Calculations on Ru3OsSi4 (space group Im-3m) with PET-OMAD-S (machine-learned potential) yield a cell volume per atom of 12.4 Å3/atom.
Calculations on delta′-NbN (space group P63/mmc) with DFT-r2SCAN yield a cell volume per atom of 10.7 Å3/atom. Experiment gives NbN (P63/mmc) a volume of 10.55 Å³/atom (diffraction).
With PET-MAD-S 1.6 (machine-learned potential), we obtain for ZrNbC (space group R3m) a cell volume per atom of 15.7 Å3/atom.
Calculations on AlB2-type vanadium diboride (space group P6/mmm) with DFT-r2SCAN yield a cell volume per atom of 7.8 Å3/atom. When it is measured, the volume is 7.93 Å³/atom (295 K, diffraction).
With optB88-vdW, we obtain for NaCl-type calcium selenide (at 6 GPa) a cell volume per atom of 23.7 Å3/atom.
Calculations on hexagonal diamond silicon (uniaxial [11-20] strain of +2.4%) with rSCAN yield a cell volume per atom of 20.4 Å3/atom. When unstrained Si (Fd-3m) is measured, the volume is 20.02 Å³/atom (diffraction).
Calculations on KZnAs (space group P-6m2) with DFT-PBEsol yield a cell volume per atom of 26.0 Å3/atom. In experiments on KZnAs (P63/mmc), the volume is 26.43 Å³/atom (diffraction).
Calculations on InAl2Sb3 (space group P3m1) with LAK yield a cell volume per atom of 32.9 Å3/atom.
Calculations on CdZn2Te3 (space group I-4m2) with DFT-PBEsol yield a cell volume per atom of 29.9 Å3/atom.
With DFT-r2SCAN, we obtain for NiSn2 (space group P-3m1) a cell volume per atom of 20.3 Å3/atom.
With WC, we obtain for rock-salt barium sulphide a cell volume per atom of 31.7 Å3/atom. Measurements on it find a volume of 32.58 Å³/atom (diffraction).
With PBE+D3, we obtain for GaAl3N4 (space group I-42m) a cell volume per atom of 10.8 Å3/atom.
Calculations on hexagonal vanadium disilicide with PET-OMAD-S (machine-learned potential) yield a cell volume per atom of 12.4 Å3/atom. Experiment gives it a volume of 12.82 Å³/atom (diffraction).
With r2SCAN+D3(BJ), we obtain for zinc-blende GaP (space group F-43m) a cell volume per atom of 20.3 Å3/atom. In the lab, it shows a volume of 20.24 Å³/atom (diffraction).
Calculations on half-Heusler ZrCoSb with DFT (LDA) yield a cell volume per atom of 17.8 Å3/atom.
Calculations on anatase titania (at 5 GPa) with DFT (LDA) yield a cell volume per atom of 10.8 Å3/atom. In the lab, TiO2 (I41/amd) at ambient pressure shows a volume of 11.36 Å³/atom (diffraction).
With MACE-MPA-0 (machine-learned potential), we obtain for rock-salt LaSe (space group Fm-3m) a cell volume per atom of 28.4 Å3/atom. Experiment gives it a volume of 27.65 Å³/atom (diffraction).
Calculations on Sr2ZnN2 (space group I4/mmm) with rev-vdW-DF2 yield a cell volume per atom of 19.2 Å3/atom. Measurements on Sr2ZnN2 (I4/mmm) find a volume of 19.24 Å³/atom (diffraction).
With DFT (LDA), we obtain for galena (PbS) (space group Fm-3m) (started as rocksalt) a cell volume per atom of 25.1 Å3/atom. Experimentally, it has a volume of 26.06 Å³/atom (250 K, diffraction).
Calculations on Rb2SiF6 (space group Fm-3m) with SevenNet-0 (machine-learned potential) yield a cell volume per atom of 17.7 Å3/atom.
With PET-OMAD-S+D3(BJ) (machine-learned potential), we obtain for SrGaGeH (space group P3m1) a cell volume per atom of 17.6 Å3/atom.
With WC, we obtain for rutile-type ruthenium oxide (uniaxial [001] strain of +1%) a cell volume per atom of 10.4 Å3/atom. As measured, unstrained RuO2 (P42/mnm) has a volume of 10.45 Å³/atom (diffraction).
With DFT-r2SCAN, we obtain for wurtzite GaN (space group P63mc) a cell volume per atom of 11.4 Å3/atom. Experimentally, GaN (P63mc) has a volume of 11.52 Å³/atom (diffraction).
With DFT-PBEsol, we obtain for cubic rubidium telluride a cell volume per atom of 50.1 Å3/atom.